PBEsol, harmonic run on AgBaCu3Se3 (No. 63), element: Cu finished: lowest zone-centre optic phonon wavenumber calculated with PBEsol (negative when imaginary) = 26 1/cm, highest zone-centre vibrational frequency in PBEsol neglecting LO–TO splitting = 282 1/cm, PBEsol-calculated frequency of the lowest-lying cell-doubling phonon (negative for an unstable mode) = 15 1/cm, GGA-PBEsol frequency of the leading phonon instability (negative, 0 if absent) = 0 1/cm, PBEsol highest phonon frequency ω_max = 287 1/cm, average phonon wavenumber in GGA-PBEsol = 118 1/cm
PBEsol, harmonic run on F6Hg2Pb (No. 139) finished: lowest zone-centre optic phonon wavenumber calculated with PBEsol (negative when imaginary) = 19 1/cm, highest zone-centre vibrational frequency in PBEsol neglecting LO–TO splitting = 350 1/cm, PBEsol-calculated frequency of the lowest-lying cell-doubling phonon (negative for an unstable mode) = -61 1/cm, GGA-PBEsol frequency of the leading phonon instability (negative, 0 if absent) = -61 1/cm, PBEsol highest phonon frequency ω_max = 351 1/cm
PBEsol, harmonic run on PaPd2Ge2 (I4/mmm), element: Ge finished: lowest zone-centre optic phonon wavenumber calculated with PBEsol (negative when imaginary) = 70 1/cm, highest zone-centre vibrational frequency in PBEsol neglecting LO–TO splitting = 294 1/cm, PBEsol-calculated frequency of the lowest-lying cell-doubling phonon (negative for an unstable mode) = 39 1/cm, GGA-PBEsol frequency of the leading phonon instability (negative, 0 if absent) = 0 1/cm, PBEsol highest phonon frequency ω_max = 294 1/cm, average phonon wavenumber in GGA-PBEsol = 139 1/cm
PBEsol, harmonic run on zirconium monogermanide (No. 63), element: Ge finished: lowest zone-centre optic phonon wavenumber calculated with PBEsol (negative when imaginary) = 101 1/cm, highest zone-centre vibrational frequency in PBEsol neglecting LO–TO splitting = 255 1/cm, PBEsol-calculated frequency of the lowest-lying cell-doubling phonon (negative for an unstable mode) = 73 1/cm, GGA-PBEsol frequency of the leading phonon instability (negative, 0 if absent) = 0 1/cm, PBEsol highest phonon frequency ω_max = 265 1/cm, average phonon wavenumber in GGA-PBEsol = 180 1/cm
PBEsol, harmonic run on Au3InSc4 (No. 229) finished: lowest zone-centre optic phonon wavenumber calculated with PBEsol (negative when imaginary) = -37 1/cm, highest zone-centre vibrational frequency in PBEsol neglecting LO–TO splitting = 265 1/cm, PBEsol-calculated frequency of the lowest-lying cell-doubling phonon (negative for an unstable mode) = -9 1/cm, GGA-PBEsol frequency of the leading phonon instability (negative, 0 if absent) = -37 1/cm, PBEsol highest phonon frequency ω_max = 265 1/cm
PBEsol, harmonic run on RuTa2W (No. 225) finished: lowest zone-centre optic phonon wavenumber calculated with PBEsol (negative when imaginary) = 165 1/cm, highest zone-centre vibrational frequency in PBEsol neglecting LO–TO splitting = 209 1/cm, PBEsol-calculated frequency of the lowest-lying cell-doubling phonon (negative for an unstable mode) = 107 1/cm, GGA-PBEsol frequency of the leading phonon instability (negative, 0 if absent) = 0 1/cm, PBEsol highest phonon frequency ω_max = 220 1/cm, average phonon wavenumber in GGA-PBEsol = 162 1/cm
PBEsol, harmonic run on AlBaF6K (No. 156) finished: lowest zone-centre optic phonon wavenumber calculated with PBEsol (negative when imaginary) = 95 1/cm, highest zone-centre vibrational frequency in PBEsol neglecting LO–TO splitting = 568 1/cm, PBEsol-calculated frequency of the lowest-lying cell-doubling phonon (negative for an unstable mode) = 59 1/cm, GGA-PBEsol frequency of the leading phonon instability (negative, 0 if absent) = 0 1/cm, PBEsol highest phonon frequency ω_max = 650 1/cm, average phonon wavenumber in GGA-PBEsol = 266 1/cm
PBEsol, harmonic run on NSbTh (No. 129) finished: lowest zone-centre optic phonon wavenumber calculated with PBEsol (negative when imaginary) = -19 1/cm, highest zone-centre vibrational frequency in PBEsol neglecting LO–TO splitting = 508 1/cm, PBEsol-calculated frequency of the lowest-lying cell-doubling phonon (negative for an unstable mode) = -29 1/cm, GGA-PBEsol frequency of the leading phonon instability (negative, 0 if absent) = -29 1/cm, PBEsol highest phonon frequency ω_max = 622 1/cm
PBEsol, harmonic run on K7NaSe3 (P63mc), element: K finished: lowest zone-centre optic phonon wavenumber calculated with PBEsol (negative when imaginary) = 15 1/cm, highest zone-centre vibrational frequency in PBEsol neglecting LO–TO splitting = 167 1/cm, PBEsol-calculated frequency of the lowest-lying cell-doubling phonon (negative for an unstable mode) = -13 1/cm, GGA-PBEsol frequency of the leading phonon instability (negative, 0 if absent) = -13 1/cm, PBEsol highest phonon frequency ω_max = 167 1/cm
PBEsol, harmonic run on KC8 (P6/mmm) finished: lowest zone-centre optic phonon wavenumber calculated with PBEsol (negative when imaginary) = 79 1/cm, highest zone-centre vibrational frequency in PBEsol neglecting LO–TO splitting = 1346 1/cm, PBEsol-calculated frequency of the lowest-lying cell-doubling phonon (negative for an unstable mode) = 42 1/cm, GGA-PBEsol frequency of the leading phonon instability (negative, 0 if absent) = 0 1/cm, PBEsol highest phonon frequency ω_max = 1491 1/cm, average phonon wavenumber in GGA-PBEsol = 785 1/cm [lab value: KC8 (Fddd): highest zone-centre phonon = 1522 cm⁻¹ (Raman)]
PBEsol, harmonic run on P2Pd2Tb (No. 139) finished: lowest zone-centre optic phonon wavenumber calculated with PBEsol (negative when imaginary) = 67 1/cm, highest zone-centre vibrational frequency in PBEsol neglecting LO–TO splitting = 469 1/cm, PBEsol-calculated frequency of the lowest-lying cell-doubling phonon (negative for an unstable mode) = 45 1/cm, GGA-PBEsol frequency of the leading phonon instability (negative, 0 if absent) = 0 1/cm, PBEsol highest phonon frequency ω_max = 469 1/cm, average phonon wavenumber in GGA-PBEsol = 177 1/cm
PBEsol, harmonic run on RuSi2Zr2 (No. 127) finished: lowest zone-centre optic phonon wavenumber calculated with PBEsol (negative when imaginary) = 69 1/cm, highest zone-centre vibrational frequency in PBEsol neglecting LO–TO splitting = 447 1/cm, PBEsol-calculated frequency of the lowest-lying cell-doubling phonon (negative for an unstable mode) = 79 1/cm, GGA-PBEsol frequency of the leading phonon instability (negative, 0 if absent) = 0 1/cm, PBEsol highest phonon frequency ω_max = 456 1/cm, average phonon wavenumber in GGA-PBEsol = 238 1/cm
PBEsol, harmonic run on PrPd2In (Fm-3m) finished: lowest zone-centre optic phonon wavenumber calculated with PBEsol (negative when imaginary) = 60 1/cm, highest zone-centre vibrational frequency in PBEsol neglecting LO–TO splitting = 147 1/cm, PBEsol-calculated frequency of the lowest-lying cell-doubling phonon (negative for an unstable mode) = 18 1/cm, frequency of the strongest phonon instability calculated with PBEsol (imaginary shown as negative, 0 if no mode is unstable) = -18 1/cm, PBEsol highest phonon frequency ω_max = 157 1/cm
PBEsol, harmonic run on MoNaO3 (No. 221) finished: lowest zone-centre optic phonon wavenumber calculated with PBEsol (negative when imaginary) = 116 1/cm, highest zone-centre vibrational frequency in PBEsol neglecting LO–TO splitting = 630 1/cm, PBEsol-calculated frequency of the lowest-lying cell-doubling phonon (negative for an unstable mode) = -72 1/cm, GGA-PBEsol frequency of the leading phonon instability (negative, 0 if absent) = -72 1/cm, PBEsol highest phonon frequency ω_max = 864 1/cm, PBEsol phonon frequency of the octahedral tilting mode (imaginary shown as negative) = -55 1/cm
PBEsol, harmonic run on AlAuSc (No. 189), element: Au finished: lowest zone-centre optic phonon wavenumber calculated with PBEsol (negative when imaginary) = 90 1/cm, highest zone-centre vibrational frequency in PBEsol neglecting LO–TO splitting = 312 1/cm, PBEsol-calculated frequency of the lowest-lying cell-doubling phonon (negative for an unstable mode) = -37 1/cm, GGA-PBEsol frequency of the leading phonon instability (negative, 0 if absent) = -37 1/cm, PBEsol highest phonon frequency ω_max = 312 1/cm
PBEsol, harmonic run on Zr2BN (Cmcm) finished: lowest zone-centre optic phonon wavenumber calculated with PBEsol (negative when imaginary) = 125 1/cm, highest zone-centre vibrational frequency in PBEsol neglecting LO–TO splitting = 761 1/cm, PBEsol-calculated frequency of the lowest-lying cell-doubling phonon (negative for an unstable mode) = 68 1/cm, GGA-PBEsol frequency of the leading phonon instability (negative, 0 if absent) = 0 1/cm, PBEsol highest phonon frequency ω_max = 782 1/cm, average phonon wavenumber in GGA-PBEsol = 366 1/cm